Calculated properties

SevenNet-l3i5 (machine-learned potential) predicts that SrAg5In [I-4m2] has a modulus of rigidity (Hill average) of 15.76 GPa, a VRH-averaged elastic modulus E of 43.49 GPa, an elastic modulus C11 of 79.84 GPa, an elastic modulus C12 of 54.62 GPa, an elastic modulus C13 of 43.26 GPa and an elastic modulus C33 of 99.16 GPa.
PBEsol gives Pb₂TiSiO₆ [P4/mmm] (remark: without LO-TO splitting) a highest optical phonon frequency at Γ of 715 1/cm.
LDA predicts that γ′-gallium(II) selenide has a theoretical Eg^dir of 0.634 eV. In experiments on GaSe (2H epsilon layered hexagonal, P-6m2), the smallest direct gap is 2.02 eV (300 K, optical absorption).
r²SCAN predicts that K₂RhO₂F [P3̄m1] (remark: without LO-TO splitting) has a highest optical phonon frequency at Γ of 516 1/cm.
rVV10 predicts that ordered GeS₁.₅Te₀.₅ [Pm] has a minimum optical phonon frequency ω_min at the Γ point (imaginary modes negative) of 45.70 1/cm.
OFR2 gives gallium tin antimonide (GaSnSb) [P3̄m1] (+3% uniaxial strain along [1-100]) an average DOS within approximately ±0.2 eV of the Fermi level of 0.030 states/eV per atom, an elastic strain energy of 5.869 meV/atom and a uniaxial stress σ (positive in tension) of 1.974 GPa.
LDA+SOC predicts that CdHfN2 [P3m1] has a theoretical Eg^dir of 1.066 eV.
PET-OMat-S (machine-learned potential) gives MnNiGa intermetallic [P6₃/mmc] (remark: without LO-TO splitting) a highest optical phonon frequency at Γ of 278 1/cm.
PET-OMat-S (machine-learned potential) gives Ta2Ru2IrCo3 [C2/m] a modulus of rigidity (Hill average) of 131.9 GPa, a VRH-averaged elastic modulus E of 336.0 GPa, a polycrystalline Poisson's ratio ν (Hill average) of 0.274, a polycrystalline P-wave velocity of 5.467 km/s, a transverse elastic wave velocity in the polycrystal of 3.049 km/s and an elastic Debye temperature θD of 422.9 K.
r²SCAN gives ordered AgIn₀.₅Al₀.₅O₂ [P3̄m1] a cell volume per atom of 12.8 Å3/atom.
r²SCAN predicts that YAu5 [P-62m] has an intrinsic resistivity at 300 K of 32.2 μΩ-cm.
PET-OMAD-S (machine-learned potential) predicts that magnesium yttrium scandium nitride (MgY₂ScN) [P4/mmm] has a bulk elastic modulus of 81 GPa.